First-principles data

As measured, RuO2 (P42/mnm) has a = 4.492, c = 3.106 Å (rutile, 295 K) and a density of 7 g/cm³.
Q: What does r²SCAN give for rutile RuO2?
A: The lattice constant a is 4.479 Å, the lattice constant c is 3.108 Å, the density is 7.088 g/cm³, the mean distance to the nearest neighbour is 1.934 Å and the mean distance from Ru to its 6 nearest neighbours is 1.967 Å.

Task: estimate the r²SCAN result for Cu3 Si2 (space group R-3m).
Answer: lattice constant a 2.681 Å, lattice constant c 29.39 Å, density 6.719 g/cm³, mean distance to the nearest neighbour 2.467 Å, shortest distance from Cu to its first shell of neighbours 2.456 Å and longest distance from Cu to its first shell of neighbours 2.681 Å

As measured, unstrained N2 (solid) has a density of 1.03 g/cm³.
Q: What does rev-vdW-DF2 give for N (space group C2/c) (+2% uniaxial strain along [001])?
A: The lattice constant a is 6.259 Å, the lattice constant b is 3.981 Å, the lattice constant c is 7.130 Å, the density is 1.099 g/cm³, the mean distance to the nearest neighbour is 1.108 Å and the shortest distance from N to its first shell of neighbours is 1.108 Å.

Q: What does rVV10 give for InGaSSe (space group Cm)?
A: The lattice constant a is 16.33 Å, the lattice constant b is 3.871 Å, the lattice constant c is 6.744 Å, the density is 4.651 g/cm³, the mean distance to the nearest neighbour is 2.482 Å and the β of the conventional cell is 97.96 °.

Task: estimate the r²SCAN result for Ni2AuIn (space group P4/mmm).
Answer: lattice constant a 4.004 Å, lattice constant c 3.584 Å, density 12.40 g/cm³ and mean distance to the nearest neighbour 2.687 Å

Q: What does r2SCAN+D3(BJ) give for Bi1 Sb1 Te5 (space group Cm) (-1% uniaxial strain along [010])?
A: The lattice constant a is 15.34 Å, the lattice constant b is 4.157 Å, the lattice constant c is 9.217 Å, the density is 6.121 g/cm³, the mean distance to the nearest neighbour is 2.929 Å and the shortest distance from Sb to its first shell of neighbours is 2.865 Å.

Q: What does r²SCAN give for N1 Ti6 (space group P-31m) (+1.5% biaxial strain in the (0001) plane)?
A: The lattice constant a is 5.192 Å, the lattice constant c is 4.710 Å, the density is 4.550 g/cm³, the mean distance to the nearest neighbour is 2.081 Å, the shortest distance from Ti to its first shell of neighbours is 2.081 Å and the longest distance from Ti to its first shell of neighbours is 2.081 Å.

Q: What does r²SCAN give for Cd1 F6 Zr1 (space group Fm-3m) (at 16 GPa)?
A: The lattice constant a is 8.061 Å, the density is 4.028 g/cm³, the mean distance to the nearest neighbour is 1.967 Å and the mean distance from the Zr site to its 6 nearest neighbours is 1.951 Å.

Q: What does r²SCAN give for C6 Si5 Sn1 (space group P3m1) (-1.6% biaxial strain in the (0001) plane)?
A: The lattice constant a is 3.108 Å, the lattice constant c is 15.65 Å, the density is 4.201 g/cm³, the mean distance to the nearest neighbour is 1.890 Å, the shortest distance from Sn to its first shell of neighbours is 2.035 Å and the longest distance from Sn to its first shell of neighbours is 2.195 Å.

Q: What does HSE give for Ag3 Au1 Se1 Te1 (space group R3) (+1.6% biaxial strain in the (0001) plane)?
A: The lattice constant a is 7.737 Å, the lattice constant c is 8.694 Å, the density is 8.038 g/cm³, the mean distance to the nearest neighbour is 2.631 Å, the shortest distance from Ag to its first shell of neighbours is 2.750 Å and the longest distance from Ag to its first shell of neighbours is 3.163 Å.

Q: What does GGA-PBEsol give for Mg2 Na2 P1 Sb1 (space group P4mm)?
A: The lattice constant a is 4.445 Å, the lattice constant c is 7.284 Å, the density is 2.854 g/cm³ and the mean distance to the nearest neighbour is 2.802 Å.

Experiment gives unstrained O5 Ta2 (rhombic) a density of 8.2 g/cm³.
Task: estimate the HSE result for O5 Ta2 (space group Cmmm) (+3.6% biaxial strain in the (100) plane).
Answer: lattice constant a 3.743 Å, lattice constant b 13.49 Å, lattice constant c 3.988 Å, density 7.288 g/cm³, mean distance to the nearest neighbour 1.953 Å and shortest distance from O to its first shell of neighbours 1.916 Å